Computed values

Formula, Space group, Case, Method, Remark, Result, lab value
Sr2N2Cl, C2/c, -, MACE-MPA-0 (machine-learned potential), -, lowest optical phonon frequency at Γ (imaginary shown as negative) 72.93 cm-1, -
ordered Mg0.5Hg0.5SnAsP, C2, -, MACE-MPA-0 (machine-learned potential), -, GH 15.27 GPa; Young's modulus (Voigt–Reuss–Hill average) 41.90 GPa; highest Γ-point phonon frequency of the simulation cell 338.1 cm-1; alloy formation enthalpy from the I-4 parent compounds MgHgSn2As4 and MgHgSn2P4 6.049 meV atom⁻¹; Poisson's ratio νH in the Hill approximation 0.372; aggregate compressional wave velocity VP 3.805 km/s, -
I4BrF3, Imm2, -, PET-MAD-S 1.6+D3(BJ) (machine-learned potential), -, bulk modulus B0 9 GPa, -
Pd4Ni, Fmmm, -, r²SCAN, -, average DOS within approximately ±0.4 eV of the Fermi level 1.150 states/eV per atom; spin polarization around the Fermi energy -42.38 %; highest spin moment of any atom 1.102 μB, -
CaNi2Si, R-3m, -, PET-OMat-S (machine-learned potential), -, volume 17.0 Å3/atom, CaNi2Si (P63/mmc): volume = 17.16 Å³/atom (diffraction)
ordered AuMg0.5Zn0.5As, P-4m2, -, HSE12s, -, volume 20.0 Å3/atom, -
CaPdAl6, P4/mmm, -0.8% biaxial strain in the (001) plane, HSE06, -, average DOS within approximately ±0.2 eV of the Fermi level 0.254 states/eV per atom; energy difference ΔE with respect to the unstrained lattice 1.222 meV atom⁻¹; ⟨σ∥⟩ (tension positive) -0.959 GPa, -
SrMgAgSn2, F222, -, HSE06, -, calculated band gap 0.00 eV, -
ZrSi2CGe2, Imm2, (100) plane strained biaxially by +1.5%, HISS, -, calculated band gap 0.00 eV, -
KRb3AuICl2, Pm, -, r²SCAN, -, lowest optical phonon frequency at Γ (imaginary shown as negative) 27.82 cm-1; mean electronic dielectric constant ε∞ 2.707; n∞ (orientational average) 1.645, -
AgTaPt2, Pmm2, -, r²SCAN, -, crystallographic density Dx 17.50 g cm⁻³; average nearest-neighbor distance 2.805 Å; lattice parameter a 2.805 Å; cell length b 4.668 Å; cell length c 4.920 Å; average of the 12 shortest interatomic distances from the Ag site 2.834 Å, -
ordered LaPtSb0.25As0.75, Imm2, -, MACE-MPA-0 (machine-learned potential), doubtful: the cell and its end members may not have kept one structure, alloy formation enthalpy from the P63/mmc parent compounds LaPtAs and LaPtSb 6.870 meV atom⁻¹, -
Al3BN4, P-43m, (110) plane strained biaxially by -0.5%, LDA, -, mean electronic dielectric constant ε∞ 4.782; n∞ (orientational average) 2.187, -
rocksalt SrS, -, +1.6% uniaxial deformation along [111], AM05, -, volume 27.4 Å3/atom, unstrained SrS (Fm-3m): volume = 27.26 Å³/atom (diffraction)
Y2PtZn, P4/mmm, -, HSE06, -, lowest optical phonon frequency at Γ (imaginary shown as negative) 85.71 cm-1, -
Li2CdSnS4, I-42m, (001) plane strained biaxially by -1.5%, PBEsol, -, volume 22.0 Å3/atom, "unstrained Li2CdSnS4 (Pmn21): volume = 22.48 Å³/atom (296 K, diffraction)"
ordered Ti0.5Zr0.5SnBi, P4mm, -, PBEsol, -, volume 23.4 Å3/atom, -
Cs3Rb2AgSb2, R-3m, -, HSE06, -, calculated band gap 1.49 eV, -
L12 TiCo3, Pm-3m, -, rSCAN, doubtful, average DOS within approximately ±0.2 eV of the Fermi level 0.847 states/eV per atom; mean magnitude of the group velocity on the Fermi surface 2.797 10⁵ m/s; spin polarization around the Fermi energy -91.76 %; highest spin moment of any atom 1.253 μB, -
CaZn2AlSi, I-4m2, -, r²SCAN, -, lattice parameter a 4.018 Å; cell length c 11.23 Å; crystallographic density Dx 4.140 g cm⁻³; average nearest-neighbor distance 2.620 Å, -
Y4FeRuNi2, I4/mmm, (110) plane strained biaxially by -2.25%, r²SCAN, -, volume 18.5 Å3/atom, -
LuAuSi, P63mc, -, PBEsol, -, volume 18.7 Å3/atom, LuAuSi (P-6m2): volume = 18.79 Å³/atom (diffraction)
WTaGe2Si2, Cm, -, SCAN, doubtful: it includes the strain energy of another functional's geometry, ΔEf -0.18 eV per atom, -
ordered LiIn0.5Ga0.5Se2, I-42m, -, LDA, -, hole effective mass mh* harmonically averaged over directions 0.386 m0, -